Calculated properties

Calculations on TiRuSi (#62) ((001) in-plane biaxial strain of -3%) with r²SCAN yield a V/N of 14 Å^3/atom. Experiment gives unstrained TiRuSi (Ima2) a volume of 14.16 Å³/atom (diffraction).
Calculations on Co2NiCuAl4 (#38) with LDA yield a density of states within about 0.2 eV of the Fermi energy of 0.498 states/eV per atom.
With r²SCAN, we obtain for Ca2LaIr (#63) a density of states within about 0.2 eV of the Fermi energy of 0.564 states/eV per atom.
Calculations on SrRhIrGe2 (#119) ((110) in-plane biaxial strain of +0.5%) with r²SCAN yield a density of states within about 0.2 eV of the Fermi energy of 0.245 states/eV per atom, an energy difference ΔE with respect to the unstrained lattice of 0.512 meV atom⁻¹ and an average in-plane normal stress (+ tensile, − compressive) of 0.997 GPa.